- Y2LuZn6Al6 in Fmmm: HSE06 formation enthalpy -0.41 eV/atom
- PdNi2In in I-4m2: RPA@r2SCAN formation enthalpy -0.24 eV/atom
- Na2H11PO8 in Pmn21: rVV10 V/N 9.5 Å^3/atom [measured: volume 9.72 Å³/atom (diffraction)]
- Pb2Cd2S3Se in Pmm2: CAM-B3LYP lowest photon energy hν with α ≥ 10 μm⁻¹ 5.075 eV, reflectivity at 589 nm 14.14 %, real refractive index (589 nm) 2.205, extinction coefficient at 589 nm 0.000, real refractive index (193 nm) 2.782, extinction coefficient at 193 nm 0.656